Computed values

| Crystal | Symmetry | Theory | Calculated smallest direct gap [eV] | observed |
|---|---|---|---|---|
| B3 silver(I) chloride | - | GW (G₀W₀@LDA) | 2.693 | AgCl (Fm-3m): smallest direct gap = 5.15 eV |
| ordered In0.5Ga0.5N | P3m1 | DFT-LDA | 0.369 | In0.5Ga0.5N (alloy, wurtzite, P63mc): band gap = 1.75 eV (film, 295 K, optical absorption) |